DFT results

Calculations on tetragonal TiRhCoGa (space group I-4m2, no. 119) with DFT (r2SCAN) (remark: doubtful: it includes the strain energy of another functional's geometry) yield a formation energy per atom of -0.7 eV/atom.
With HSE12, we obtain for Hg4Se3S (space group Cc) an energy at which optical absorption first reaches 10 per micrometre of 3.063 eV, a n(589 nm) of 2.998, an imaginary refractive index (589 nm) of 0.000, a n(193 nm) of 1.723 and an imaginary refractive index (193 nm) of 2.322.
With DFT-PBEsol, we obtain for rhombohedral Ni5Sn (space group R32, no. 155) (collinear AFM, moments changing sign from one (10-10) plane to the next) a DOS within ~0.4 eV of E_F of 1.525 states/eV per atom, a highest spin magnetic moment among all atomic sites of 0.000 Bohr magnetons and a total energy relative to the FM-initialised calculation of 0.20 meV per Ni atom.
With DD-r2SCANH, we obtain for monoclinic C20H8S2 (space group P2_1/c, no. 14) (under an applied pressure of 1.5 GPa) a computed band-gap energy of 2.9 eV.
With DFT-PBEsol, we obtain for Zr3SiP (space group Cmcm) (remark: without LO-TO splitting) a highest phonon wavenumber at q = 0 (without LO–TO splitting) of 482 cm⁻¹.
With LAK, we obtain for hexagonal MoReS4 (space group P-6m2, no. 187) (remark: doubtful: it includes the strain energy of another functional's geometry) a formation energy per atom of -0.6 eV/atom.
Calculations on RbScHf2O6 (space group P4/mmm) (on the lattice of RbAlHf2O6) with hybrid DFT (HSE06) yield a computed smallest valence-to-conduction band gap at the same k-point of 3.208 eV.
With DFT (r2SCAN), we obtain for monoclinic NbTaCu2Al4 (space group C2, no. 5) a mean atomic volume of 15 A^3/atom.
Calculations on tetragonal Fe2Rh5Pt (space group I4/mmm, no. 139) with DFT (r2SCAN) yield a total magnetic moment per atom of 1.0 μB per atom.
In experiments on C20H10N4O2 (P-1) at ambient pressure, the volume is 10.30 Å³/atom (296 K, diffraction). Calculations on C20H10N4O2 (space group P-1) (at 1 GPa) with rVV10 yield a mean atomic volume of 9 A^3/atom.
Calculations on SnTe2 (space group Fd-3m) with DFT-PBEsol yield a DOS within ~0.4 eV of E_F of 0.678 states/eV per atom, a G_H of 8.68 GPa, a VRH Young's modulus of 23.77 GPa, a second-order elastic constant C11 of 41.36 GPa, a second-order elastic constant C12 of 24.79 GPa and a second-order elastic constant C44 of 8.95 GPa.
Calculations on rhombohedral ScGaF6 (space group R-3, no. 148) with DFT (r2SCAN) yield a mean atomic volume of 13 A^3/atom.